| Compound | Space group | Method | Remark | Result | measured |
|---|---|---|---|---|---|
| PbB₂O₃F₂ | P2₁ | r2SCAN+rVV10 | - | formation enthalpy -2.63 eV/atom | - |
| LiLaIrIn₄ | P4/mmm | DFT (r2SCAN) | - | formation enthalpy -0.44 eV/atom | - |
| Zn₂FeO₃ | Cmc2₁ | r2SCAN+U | - | atomic volume 12.0 Å³ per atom | - |
| CsAlTiO₄ | R3̄m | DFT (r2SCAN) | - | computed band gap 4.49 eV | - |
| RbTi(CO₃)₂ | P4̄n2 | r2SCAN+rVV10 | - | maximum local magnetic moment 0.65 μB; μ_0M_s 0.00 T; energy change from FM to the most stable non-FM ordering -17 meV per magnetic atom | - |
| LiV₂O₄ | P2₁ | r2SCAN+U | the magnetic order is undecided | net magnetic moment μ 0.43 μB per atom | - |
| LiCoP2O7 | P21 | r2SCAN+U | - | atomic volume 11.6 Å³ per atom | - |
| LaCrOTe | P4/nmm | DFT (r2SCAN) | - | maximum local magnetic moment 3.82 μB; μ_0M_s 0.00 T; energy change from FM to the most stable non-FM ordering -440.1 meV per magnetic atom | - |
| Li₂Te₂O₅ | C2/c | r2SCAN+rVV10 | - | bulk modulus B 40 GPa | - |
| SmTmO₂Cl₂ | Pmma | DFT-PBE | - | D_calc 6.70 g cm⁻³; energy above the convex hull of competing phases 39 meV atom⁻¹ | - |
| GdRhPb | P6̄2m | DFT (r2SCAN) | - | computed band gap 0.00 eV | - |
| IrGe | Cmc2₁ | DFT (r2SCAN) | - | formation enthalpy -0.28 eV/atom | IrGe (Pnma): formation enthalpy = -66.21 kJ/mol (direct synthesis calorimetry) |